Computed values

According to r2SCAN+U ΔSCF, scaled to measurement, pyrochlore lanthanum hafnium oxide (Fd-3m, no. 227) has an estimated energy of Ce³⁺'s lowest 4f-5d absorption of 3.42 eV.

At the DFT-r2SCAN level, Pd$_5$PtSnSi$_2$ (P2$_1$2$_1$2$_1$, no. 19) shows a net moment of 0.00 μB per atom.

According to DFT-r2SCAN, Y$_2$FeTiO$_6$ (P2$_1$/c, no. 14) has a density of 5.50 g/cm³, an energy above competing phases of 37 meV/atom and a cohesive energy of 6.71 eV/atom.

According to DFT-r2SCAN, a (1-12) slab of GdYGaAlO$_6$ (P-1, no. 2) (against: GaN) has a semilocal ionisation energy of 7.23 eV and a semilocal electron affinity of 2.09 eV.

According to DFT-r2SCAN, Cu in dilute solid solution in MnFeCo$_3$Si (P3m1, no. 156) has a heat of solution of Cu of 0.75 eV, a heat of solution of Cu at saturation of 0.75 eV, a change of volume by one atom of Cu of 5.6 Å³ and an excess of the heat at saturation over that from the element of 0.00 eV.

According to DFT-HSE06, KLaMgTeO$_6$ (Pc, no. 7) has a computed band gap of 4.52 eV.

According to DFT-HSE06, RbHgF$_3$ (P6$_3$cm, no. 185) has a volume of 21.5 Å³ per atom. As measured, RbHgF3 (Pm-3m) has a volume of 17.86 Å³/atom (diffraction).

According to HSE06 with spin-orbit coupling, Cu3SbSe4 (I-42m) has a narrowing of HSE06's band gap by spin-orbit coupling of 0.00 eV.

According to DFT-r2SCAN, the (100) surface of Na2GaAlS4 (I-42m) has a surface energy of 0.23 J/m².

According to r2SCAN+rVV10, a (010) slab of Sn$_2$Ge$_2$Te$_2$SeS (Pmc2$_1$, no. 26) has a surface energy of 0.33 J/m².

According to r2SCANh, TlGa$_{25}$SbAs$_{25}$ (P1, no. 1) has a net moment of 0.00 μB per atom.

At the DFT-r2SCAN level, LiBaAl3N4 (I4/m) shows a bulk modulus of 135 GPa.